Formula; Symmetry; System; Functional; Remark; Calculated energy gap [eV]; measured
AlTi₃CN MAX phase; P3̄m1; -; HSE06; -; 0.00; -
CdTi2C; R3m; -; HSE06; -; 0.00; -
scandium niobate; F4̄3m; lattice parameters set to AlNbO₄ values; DD-r2SCANH; -; 8.88; unstrained ScNbO4 (monoclinic wolframite-type, P2/c): band gap 4.8 eV (powder, UV-vis diffuse reflectance)
alpha-quartz SiO2; P3221; +0.5% uniaxial strain along [0001]; GGA-PBEsol; -; 5.71; unstrained SiO2 (quartz, P3121): band gap 9.0 eV (approximate)
ordered Ge₀.₁₂₅Si₀.₈₇₅; P4̄m2; -4.5% strain along [001], no Poisson relaxation; HSEsol; -; 0.45; -
AlSr; Pm3̄m; -; r²SCAN; -; 0.00; -
MgK₂I₄; I4/mmm; -; ωB97X; -; 7.94; -
oxygen; Cmcm; pressure: 1.5 GPa; HSE06+D3; -; 2.14; -
LuMoO4I; C2/m; -; HSE06; -; 1.65; -
MgCdHg2S4; I-42m; -; HSE06; -; 1.72; -
PbAg₂MgS₄; P4̄2m; -; MGGAC; doubtful: so small a gap may close between the k-points; 0.05; -
CdI2-type silicon disulfide; -; -; rev-vdW-DF2; -; 1.32; -